Calculated properties

Crystal  Symmetry  System  observed  Theory  Remark  Result
Sc2V2PtCu intermetallic  P4/mmm  under 12 GPa pressure  -  GGA-PBEsol  -  cell volume per atom 14.7 Å³ per atom
TaW2Mo intermetallic  F-43m  -  -  GGA-PBEsol  -  cell volume per atom 16.0 Å³ per atom
silicon carbide  P-6m2  -  -  GGA-PBE  doubtful: it includes the strain energy of another functional's geometry  relative energy E_rel (reference: Imm2 structure) 629.1 meV per atom
B2 ruthenium aluminide  -  biaxial ε∥ = -0.5%, (111) plane  -  GGA-PBE  -  softest optical mode frequency at q = 0 (negative if unstable) 307.0 cm-1
zinc selenide  -  -2% [111] uniaxial strain  unstrained ZnSe (zinc blende, F-43m): highest zone-centre phonon 205 cm⁻¹ (powder, 300 K, Raman scattering)  GGA-PBEsol  without LO-TO splitting  highest optical phonon frequency at Γ 215 cm-1
titanium tin sulfide (TiSnS4)  Imma  -  -  PET-MAD-S 1.6 (machine-learned potential)  -  bulk modulus 46 GPa
magnesium nitride (Mg4N)  Pm-3m  -  -  r²SCAN  -  density of states N(E) averaged over approximately EF ± 0.2 eV 0.344 states/eV per atom
molybdenum disulfide  -  2D sheet, isotropic in-plane strain of +2.4%  -  GGA-PBE  -  softest optical mode frequency at q = 0 (negative if unstable) 268.7 cm-1
Fe2Pt3Ni3 intermetallic  Cmmm  under 20 GPa pressure  -  r²SCAN  -  net spin moment 1.28 μ_B/atom
AuAsP2S7  C2  -  -  r²SCAN+rVV10  doubtful: it includes the strain energy of another functional's geometry  formation energy -0.15 eV/atom
Ga4TeSe2S  P3m1  P3m1 order with 0% unlike pairs  -  PBE0@PBE  -  computed band gap Eg 1.68 eV
ordered FeGe0.25Si0.75  R3  biaxial ε∥ = +2%, (0001) plane  -  GGA-PBEsol  doubtful: the gap is so narrow that the bands may be crossed or inverted  computed minimum direct band gap 0.121 eV
Li16Nb2N8O  R-3  -0.8% biaxial strain in the (0001) plane  -  HSE06@PBE  -  computed minimum direct band gap 4.664 eV
NaReO4  I41/a  +2.4% biaxial strain in the (001) plane  -  WC  -  cell volume per atom 14.1 Å³ per atom
Ge3Si3N8  Cc  +2% biaxial strain in the (100) plane  -  PBE+D3  -  effective mass of electrons 0.38 m_e
ScGe2SbTe5  P3m1  -  -  GGA-PBE  doubtful: it includes the strain energy of another functional's geometry  formation energy -0.40 eV/atom
lutetium iron carbide (LuFeC2)  Amm2  -  -  GGA-PBE  -  cell volume per atom 11.6 Å³ per atom
Mg2PI  R3m  -  -  PBE+D3  without LO-TO splitting  highest optical phonon frequency at Γ 401 cm-1
LiRhIn2 intermetallic  Fm-3m  -  -  GGA-PBE  -  formation energy -0.42 eV/atom
ordered CdS0.5Se0.5  P4/mmm  biaxial ε∥ = +2%, (001) plane  -  GGA-PBEsol  -  a-axis length 3.984 Å; unit cell dimension c 5.451 Å; density 6.447 g/cm3; average nearest-neighbour interatomic distance 2.726 Å; smallest first-neighbour distance of cadmium 2.726 Å; longest center-to-vertex distance in the Cd coordination polyhedron 2.817 Å
ordered Si0.5Ge0.5  Pm  -  -  optB86b-vdW  doubtful: the gap is so narrow that the bands may be inverted  mh* (harmonic average over directions) 0.138 m_e
cubic ZrO2  Fm-3m  -  a = 5.11 Å (cubic), density 5.89 g/cm³ (cubic, single crystal)  GGA-PBE  -  a-axis length 5.118 Å; density 6.104 g/cm3; average nearest-neighbour interatomic distance 2.216 Å
silver indium tin antimonide (Ag3In3SnSb)  Pmm2  +2.4% [010] uniaxial strain  -  GGA-PBEsol  doubtful  ΔE vs. the undeformed cell 2.834 meV per atom
HfNbO4  R-3m  -  -  LAK  -  computed band gap Eg 0.00 eV
WMoO6  Cmm2  -  -  GGA-PBE  doubtful  average high-frequency dielectric constant 5.732; zero-frequency electronic refractive index (directional average) 2.394
cesium potassium manganese fluoride (Cs2KMn3F9)  R3m  -  -  PBE+U  -  a-axis length 6.321 Å; unit cell dimension c 23.89 Å
fluorite-type magnesium fluoride  -  under uniaxial strain of -3% in the [110] direction, other dimensions fixed  unstrained MgF2 (P42/mnm): band gap 12.4 eV (reflectance)  GGA-PBE  -  computed band gap Eg 6.37 eV
dihafnium sulfide  P63/mmc  biaxial ε∥ = -2.4%, (0001) plane  -  GGA-PBE  -  cell volume per atom 18.9 Å³ per atom
yttrium indium gallium nitride (YInGaN3)  C2/m  -  -  GGA-PBE  -  cell volume per atom 12.9 Å³ per atom
Ti2NbCu3 intermetallic  P3m1  -  -  DFT-LDA  -  density 7.654 g/cm3; average nearest-neighbour interatomic distance 2.607 Å; a-axis length 2.670 Å; unit cell dimension c 13.33 Å; mean bond length between the Nb site and its 12 nearest neighbours 2.765 Å
tantalum niobium oxide (TaNbO5)  P21/m  -  -  GGA-PBE  -  cell volume per atom 14.1 Å³ per atom
gold aluminum hydride (AuAlH4)  Cmmm  -  -  GGA-PBE  -  density of states N(E) averaged over approximately EF ± 0.2 eV 0.019 states/eV per atom